DFT results

| Formula | Symmetry | Case | Theory | Remark | Result | experiment |
|---|---|---|---|---|---|---|
| C1 Ge3 | P-4m2 | - | revPBE | - | elastic Debye temperature 413.9 K | - |
| Nb1 Si4 Ti1 | Pmma | biaxial ε<sub>∥</sub> = -3%, (001) plane | DFT (r2SCAN) | - | volume 14 Å³ per atom | - |
| Rb4Cl3Br | Pmmm | - | RPBE | - | hole mass (harmonic mean over directions) 1.085 m_e | - |
| ordered SnS<sub>1.5</sub>Se<sub>0.5</sub> | P3m1 | - | optB88-vdW | - | hole mass (harmonic mean over directions) 0.599 m_e | - |
| Fe1 Ni1 | C2/m | biaxial ε<sub>∥</sub> = +0.75%, (001) plane | SevenNet-l3i5 (machine-learned potential) | - | energy relative to the unstrained cell 0.522 meV/atom; mean in-plane stress, positive in tension 0.992 GPa | - |
| Bi1 O4 V1 | Cmmm | - | PET-OMat-S (machine-learned potential) | - | shear modulus (Hill average) 56.39 GPa; Young's modulus (Hill average) 149.9 GPa | - |
| As1 Cl2 Sr2 Tl1 | P-6m2 | - | DFT (r2SCAN) | - | formation energy -1.6 eV per atom | - |
| Si2GeO6 | C222 | -1% biaxial strain in the (001) plane | rigid-ion Morse (force field) | - | energy relative to the unstrained cell 1.226 meV/atom; mean in-plane stress, positive in tension -1.323 GPa | - |
| Mo3 S8 Ta1 | P-6m2 | uniaxial strain ∥ [0001]: +3% | GFN1-xTB (tight binding) | doubtful: it relaxed to a cell whose proportions differ from the given one's by over 8% | density of states within about 0.4 eV of the Fermi level 0.208 states/eV per atom; energy relative to the unstrained cell 3.479 meV/atom; uniaxial stress, positive in tension 1.956 GPa | - |
| ordered Ba<sub>0.5</sub>Sr<sub>0.5</sub>HfO<sub>3</sub> | Amm2 | - | DFT (r2SCAN) | - | formation energy -3.6 eV per atom | - |
| Ga1 In5 Se4 Te2 | P3m1 | biaxial ε<sub>∥</sub> = +1.2%, (0001) plane | PBE+D3(BJ) | - | lattice constant a 4.143 Å; lattice constant c 24.78 Å; density 5.477 g/cm³; mean distance to the nearest neighbour 2.707 Å; shortest distance from Ga to its first shell of neighbours 2.596 Å; longest distance from Ga to its first shell of neighbours 2.638 Å | - |
| 2H-Si<sub>0.5</sub>Ge<sub>0.5</sub> | - | +2.4% (10-10) biaxial strain, out-of-plane dimension fixed | DFT-PBE | - | computed smallest direct gap 0.332 eV | - |
| Ag2 La1 | P6/mmm | - | DFT (r2SCAN) | - | density of states within about 0.2 eV of the Fermi level 0.783 states/eV per atom; mean Fermi velocity 4.519 10⁵ m/s | - |
| Sb1 Sc1 Se1 Te2 | - | 2D slab | DFT (r2SCAN) | without LO-TO splitting | highest zone-center phonon 251 cm⁻¹ | - |
| Ba1 Fe2 O6 Pb1 | P4/mmm | biaxial ε<sub>∥</sub> = -1.6%, (001) plane | DFT-PBE | - | volume 12 Å³ per atom | - |
| As2 Cu1 I2 Ir1 | P2<sub>1</sub>/c | pressurized to 4 GPa | PBE+D3(BJ) | - | volume 20 Å³ per atom | - |
| Bi1 Cd2 Cl1 | R3m | - | RPBE | - | density of states within about 0.2 eV of the Fermi level 0.207 states/eV per atom | - |
| Co3 Ge1 Si2 | Cmmm | - | PET-OMat-S (machine-learned potential) | - | formation energy -0.3 eV per atom | - |
| HfTi2VO8 | Pmmm | +2% uniaxial strain along [001] | DFT-PBE | doubtful: the average over energy may be far from the value at the Fermi level itself, and can even change the other way | density of states within about 0.4 eV of the Fermi level 0.252 states/eV per atom | - |
| AlB2N3 | Cmc21 | -1.6% biaxial strain in the (010) plane | DFT-PBE | doubtful | hole mass (harmonic mean over directions) 1.124 m_e | - |
| O8 Ti1 V3 | C2/m | - | DFT-PBEsol | - | longitudinal speed of sound in a polycrystal 9.215 km/s; transverse speed of sound in a polycrystal 4.950 km/s; elastic Debye temperature 768.8 K | - |
| Al1 As1 B1 Sb1 | R3m | - | PET-OMat-S (machine-learned potential) | - | elastic constant C11 126.3 GPa; elastic constant C12 43.67 GPa; elastic constant C13 33.12 GPa; elastic constant C33 62.04 GPa; elastic constant C44 -29.46 GPa | - |
| Al2 S3 | C2/m | - | GLLB-SC | - | computed smallest direct gap 3.556 eV | Al2 S3 (P61): band gap = 4.1 eV |
| C1 Ta1 | F-43m | - | DFT-PBE | - | volume 14 Å³ per atom | C1 Ta1 (Fm-3m): volume = 11.04 Å³/atom (diffraction) |